According to GW (G0W0@PBE), wurtzite MgO (P6_3mc) has a calculated band gap of 5.50 eV. When MgO (Fm-3m) is measured, the band gap is 7.8 eV.